Calculations on ZrSn2Se6 (R-3) (-1.2% isotropic strain within the (0001) plane) with r2SCAN+D3(BJ) yield an out-of-plane strain normal to (0001) of 0.870 %. Calculations on SnCdGePAs (P1) with PBEsol yield a theoretical energy gap of 0.00 eV. With r2SCAN, we obtain for Hg2ZnPbS4 (I-42m) a mean electronic dielectric constant ε∞ of 7.261 and a mean long-wavelength refractive index of 2.695. Calculations on KIBr2 (R-3m) with PBEsol yield a C11 of 8.14 GPa, a C12 of 6.72 GPa, a C13 of 8.52 GPa, a C33 of 21.78 GPa and a C44 of 0.17 GPa. Calculations on InAlTe3 (P21/m) (+3.6% shear strain between [010] and [001]) with MACE-MPA-0+D3(BJ) (machine-learned potential) yield an E_strained − E_unstrained of 1.014 meV/atom and a tangential stress of 0.274 GPa. With r2SCAN, we obtain for CaSr (R-3m) (fixed BaCa cell) a mean nearest-neighbour (NN) spacing of 4.186 Å and an average Sr-site bond length (12 nearest neighbors) of 4.214 Å. Calculations on Al3GaN3As (P3m1) (-2.4% (0001) biaxial strain, out-of-plane dimension fixed) with HSE06 (remark: doubtful) yield an E_strained − E_unstrained of 16.87 meV/atom. Calculations on τ-AlMn (P4/mmm) (-2.4% (110) biaxial strain, out-of-plane dimension fixed) with r2SCAN yield a mean nearest-neighbour (NN) spacing of 2.586 Å, a d_min(Al–first shell) of 2.586 Å and a d_max from Al to its first coordination shell of 2.682 Å. Calculations on ZnScMg2 (F-43m) with MS2 yield a theoretical energy gap of 0.00 eV. With PBEsol, we obtain for AuAgCl6 (P312) (+1.12% shear strain between [0001] and [1-100]) an E_strained − E_unstrained of 0.086 meV/atom and a tangential stress of 0.108 GPa. Calculations on Ag2ZnGa (I-4m2) with r2SCAN yield an atomic volume of 16.2 A^3/atom. With MS-B86bl, we obtain for AuPdZr4 (I422) an atomic volume of 20.5 A^3/atom. Calculations on TiNbMoAl (P4mm) with PET-OMAD-S (machine-learned potential) yield an atomic volume of 16.1 A^3/atom. Calculations on InLaLi2Te4 (P2/m) with r2SCAN yield a density of 5.413 g/cc, a mean nearest-neighbour (NN) spacing of 2.994 Å, a lattice constant a of 7.522 Å, a lattice constant b of 4.387 Å, a c-axis length of 7.639 Å and a lattice angle β of the conventional cell of 108.8 °. With r2SCAN+D3(BJ), we obtain for 1T-TiSe2 (+2.4% [1-100] uniaxial strain) a theoretical energy gap of 0.00 eV. In experiments on unstrained TiSe2 (1T, normal state (1x1x1), P-3m1), the band gap is 0.08 eV (300 K, ARPES). With r2SCAN+SOC, we obtain for Sc2SbBi (P63/mmc) (P = 2 GPa) an average DOS within approximately ±0.2 eV of the Fermi level of 0.207 states/eV per atom.